MgSi3 in P-6m2, #187 by rSCAN (remark: doubtful: it includes the strain energy of another functional's geometry) -> enthalpy of formation 0.5 eV atom⁻¹
HfVS4 in C2/m, #12 by LDA (VWN) -> calculated band gap 0.0 eV
Zn2PCl in P3m1, -0.75% biaxial strain in the (0001) plane by PBEsol+D3(BJ) -> volume 20 A^3/atom
NbAlO4 in P-4m2, #115, under an applied pressure of 2 GPa by GGA-PBE -> volume 10 A^3/atom
rock-salt CsCl in Fm-3m by PBE+D3(BJ) -> calculated minimum direct band gap 5.095 eV [observed: CsCl (CsCl type, Pm-3m): band gap 8.3 eV (mostly low-temperature values)]
AlIn3P4 in P-43m, #215, ε_biax = +2.4% in the (001) plane by r²SCAN -> calculated band gap 1.4 eV [observed: AlIn3P4 (alloy, P63mc): band gap 2.05 eV (nanostructure, 300 K, cathodoluminescence)]
B2NP in R3m by GGA-PBE -> calculated minimum direct band gap 1.337 eV
CsGeI2Br in Pmmm, #47 by r²SCAN (remark: without LO-TO splitting) -> ω_max(Γ) 136 cm-1
CrNBr in Cmmm, at 6 GPa by GGA-PBE -> net magnetization 0.6 μB/atom
hcp Mo by GGA-PBE -> density of states within about 0.2 eV of the Fermi energy 1.342 states/eV per atom, ⟨vF⟩ 4.959 10⁵ m/s, energy relative to bcc 427.6 meV per atom
antiferrodistortive TiSrO3 by SevenNet-0 (machine-learned potential) -> volume 12 A^3/atom [observed: volume 11.84 Å³/atom (diffraction)]
TiSeTe in P3m1, #156 by r²SCAN+rVV10 -> density of states within about 0.2 eV of the Fermi energy 0.350 states/eV per atom, ⟨vF⟩ 3.967 10⁵ m/s